Computed values

CaV2O6 (space group C2/m, No. 12), at p = 3 GPa by DFT (LDA) => effective mass of electrons 1.51 m0
Sr2SnTiO6 (space group P4mm, No. 99) by DFT-PBE (remark: without LO-TO splitting) => ω_max(Γ) 764 cm^-1
luzonite-type Ga3AlAs4, +1.2% isotropic strain within the (001) plane by GFN1-xTB (tight binding) => volume 23.7 A^3/atom
MgHfTiO5 (space group Amm2, No. 38), -1.2% [001] uniaxial strain by DFT-PBEsol => volume 12.2 A^3/atom
PtTe (space group R-3m, No. 166), -2.4% isotropic strain within the (10-10) plane by r2SCAN+D3(BJ) => c-axis length 19.68 angstrom, theoretical density 12.07 g/cc, ⟨dNN⟩ 2.591 angstrom, distance from platinum to the closest atom in its first coordination shell 2.591 angstrom, largest Pt–ligand distance in the first coordination shell 2.728 angstrom, strain along the (10-10) plane normal 2.223 % [measured: unstrained PtTe (ZrCl-type rhombohedral, R-3m): a = 3.961, c = 19.815 Å (200 K, hexagonal setting, single crystal x-ray diffraction)]
GaSc2N3 (space group I4/mmm, No. 139) by DFT-PBE => elastic tensor component C33 328.6 GPa, elastic tensor component C44 150.5 GPa, Poisson's ratio νH in the Hill approximation 0.219, longitudinal wave speed cL in a polycrystal 8.587 km s⁻¹, polycrystalline transverse sound velocity 5.150 km s⁻¹, Debye temperature ΘD from the average sound velocity 761.2 K
CdCoF4 (space group Cmmm, No. 65), same cell size and shape as MgCoF4 by mBJ => highest spin magnetic moment among all atomic sites 2.833 μB
RuTl2 (space group I41/amd, No. 141) by WC => density of electronic states g(E) within roughly 0.2 eV on either side of the Fermi level 0.675 states/eV per atom
IrPtGe2 (space group Pmn21, No. 31), -1.6% isotropic strain within the (001) plane by PET-OMat-S (machine-learned potential) => volume 16.1 A^3/atom
wurtzite CuI, +1% [0001] uniaxial strain by DFT-PBE (remark: without LO-TO splitting) => ω_max(Γ) 133 cm^-1 [measured: unstrained CuI (F-43m): highest zone-centre phonon = 126 cm⁻¹ (300 K, inelastic neutron scattering)]
Ti3CoSi8 (space group Pm-3m, No. 221) by SevenNet-l3i5 (machine-learned potential) (remark: without LO-TO splitting) => ω_max(Γ) 375 cm^-1
WReSe2Te2 (space group P-6m2, No. 187) by LDA (VWN) => magnetic moment 0.00 μB/atom
AgInS2 (space group P3m1, No. 156), same cell size and shape as AgInSe2 by DFT-PBEsol => ⟨dNN⟩ 2.515 angstrom, average nearest-neighbor distance at the 4-coordinate S site 2.632 angstrom
Rb3Sr (space group Pm-3m, No. 221) by PBEsol+SOC => calculated band gap 0.00 eV
Na3LiZn2S4 (space group Imm2, No. 44), at p = 5 GPa by DFT-PBEsol => largest Na–ligand distance in the first coordination shell 3.294 angstrom, volume change -10.77 %
Ir2PtNi (space group Pmmm, No. 47) by DFT-PBEsol => volume 13.5 A^3/atom